First-principles data

Task: estimate the DFT (PBE) result for In2PSb in P3m1 (remark: without LO-TO splitting).
Answer: highest phonon wavenumber at q = 0 (without LO–TO splitting) 279 cm^-1

Q: What does PET-OMat-S (machine-learned potential) give for RuNiGe<sub>2</sub> in P2<sub>1</sub> (-1.6% biaxial strain in the (010) plane)?
A: The volume is 13.6 Å3/atom.

Task: estimate the PBEsol0 result for Li<sub>2</sub>SnWO<sub>6</sub> in R3.
Answer: calculated direct band gap 4.885 eV

Q: What does SCAN give for LuAg in Pm-3m?
A: The density of states N(E) averaged over approximately E<sub>F</sub> ± 0.2 eV is 0.521 states/eV per atom and the Fermi velocity averaged over the Fermi surface is 6.957 10⁵ m/s.

Q: What does optB88-vdW give for GaP in Fm-3m (on the lattice of InP)?
A: The bulk modulus B<sub>0</sub> is 24 GPa.
Experimentally, unstrained GaP (F-43m) has a bulk modulus of 88.7 GPa.

Task: estimate the PET-OMat-S (machine-learned potential) result for ZnSnCTe in I2<sub>1</sub>2<sub>1</sub>2<sub>1</sub> (+2% biaxial strain in the (001) plane, other dimensions held).
Answer: total energy per atom referenced to zero strain 8.016 meV/atom and mean in-plane stress (negative in compression) 2.738 GPa

Q: What does MACE-MPA-0 (machine-learned potential) give for Mg<sub>2</sub>HgZnO<sub>4</sub> in Amm2?
A: The formation energy from the elements is -1.81 eV/atom.

Task: estimate the PET-OMat-S (machine-learned potential) result for CoPdNi<sub>2</sub>Ge<sub>4</sub> in Pm (+1.5% uniaxial strain along [100]).
Answer: volume 14.3 Å3/atom

Q: What does DFT (PBE) give for HfTa<sub>2</sub>ZrSi<sub>4</sub> in Pmm2 (+3% biaxial strain in the (001) plane)?
A: The density of states N(E) averaged over approximately E<sub>F</sub> ± 0.2 eV is 0.408 states/eV per atom.

Q: What does SevenNet-0 (machine-learned potential) give for SrPbO<sub>3</sub> in Imma?
A: The wavenumber of the lowest-lying optical phonon at the Brillouin zone centre (negative if imaginary) is -43.88 cm^-1.

Task: estimate the r2SCAN meta-GGA result for Pb<sub>3</sub>ZrTi<sub>2</sub>O<sub>9</sub> in Cmmm.
Answer: reciprocal of the direction-averaged inverse hole effective mass 0.496 m_0

Task: estimate the revTPSS result for Sn<sub>7</sub>Si in P-43m.
Answer: volume 32.9 Å3/atom

Task: estimate the WC result for Li<sub>3</sub>Co<sub>2</sub>CuO<sub>6</sub> in C2/m.
Answer: net spin moment 0.16 Bohr magnetons per atom

Task: estimate the r2SCAN meta-GGA result for rock-salt SrS in Fm-3m (+2% uniaxial strain along [001]).
Answer: calculated direct band gap 3.398 eV
When unstrained SrS (NaCl structure, Fm-3m) is measured, the smallest direct gap is 4.83 eV (2 K, at X).

Q: What does DFT (PBEsol) give for HfZrN<sub>2</sub> in P-3m1?
A: The density of states N(E) averaged over approximately E<sub>F</sub> ± 0.4 eV is 0.319 states/eV per atom.

Q: What does DFT (PBE) give for rhombohedral Ba₂PTaS₆ in R3̄?
A: The formation energy from the elements is -1.09 eV/atom.

Q: What does r2SCAN meta-GGA give for Ba<sub>3</sub>ZrTi<sub>2</sub>O<sub>9</sub> in P4/mmm (+3% biaxial strain in the (100) plane)?
A: The conduction-band effective mass is 0.72 m_0.

Task: estimate the MACE-MPA-0+D3(BJ) (machine-learned potential) result for ScBi2AlO6 in P-6m2.
Answer: volume 13.7 Å3/atom

Task: estimate the DFT (PBEsol) result for NaVO<sub>2</sub> in C2/m (-1% biaxial strain in the (001) plane).
Answer: net spin moment 0.00 Bohr magnetons per atom

Q: What does PET-OMAD-S+D3(BJ) (machine-learned potential) give for MoSTe in R3m (-3% biaxial strain in the (0001) plane)?
A: The volume is 18.4 Å3/atom.

Q: What does DFT-LDA give for a free-standing 2D crystal of SnGeSb<sub>4</sub>Se<sub>8</sub> (remark: doubtful)?
A: The E<sub>vac</sub> − E<sub>CBM</sub> is 5.63 eV.

Task: estimate the r2SCAN+SOC result for Be<sub>2</sub>Ta in Fd-3m (remark: without LO-TO splitting).
Answer: highest phonon wavenumber at q = 0 (without LO–TO splitting) 659 cm^-1

Task: estimate the PET-OMAD-S (machine-learned potential) result for TaMo3N4 in P2/m (remark: without LO-TO splitting).
Answer: highest phonon wavenumber at q = 0 (without LO–TO splitting) 608 cm^-1

Q: What does r2SCAN meta-GGA give for In4Sb3P in P-43m (+1.5% uniaxial strain along [110]) (remark: doubtful: so small a gap may close between the k-points)?
A: The calculated E<sub>g</sub> is 0.03 eV.

Task: estimate the r2SCAN meta-GGA result for a free-standing 2D crystal of WSe<sub>2</sub> (-0.5% biaxial strain in its plane).
Answer: conduction-band effective mass 0.33 m_0

Task: estimate the r2SCAN meta-GGA result for cubic BaSrHf₂O₆ in Fm3̄m, No. 225.
Answer: calculated E<sub>g</sub> 4.22 eV

Task: estimate the optB88-vdW result for L21 AuAgZn<sub>2</sub>.
Answer: volume 16.3 Å3/atom
As measured, it has a volume of 15.60 Å³/atom (diffraction).

Q: What does DFT (PBE) give for B2 RuZr?
A: The formation energy from the elements is -0.65 eV/atom.
When it is measured, the formation enthalpy is -137 kJ/mol, or -0.712 eV/atom (calorimetry).

Task: estimate the GFN1-xTB (tight binding) result for ZrPt<sub>2</sub>Se<sub>6</sub> in P-3m1 (remark: doubtful: it relaxed to a cell whose proportions differ from the given one's by over 8%).
Answer: density of states N(E) averaged over approximately E<sub>F</sub> ± 0.2 eV 0.421 states/eV per atom

Q: What does DFT-LDA give for Rb<sub>3</sub>MoI<sub>6</sub> in Fm-3m (at 15 GPa) (remark: doubtful: the run may have ended in a false, metastable or unconverged electronic or spin state)?
A: The net spin moment is 0.00 Bohr magnetons per atom.

Q: What does DFT (PBE) give for PtNi<sub>3</sub>Cu<sub>2</sub>Al<sub>4</sub> in P3m1?
A: The volume is 14.2 Å3/atom.

Q: What does MACE-MPA-0 (machine-learned potential) give for Ru<sub>3</sub>Co in Pmm2?
A: The formation energy from the elements is 0.09 eV/atom.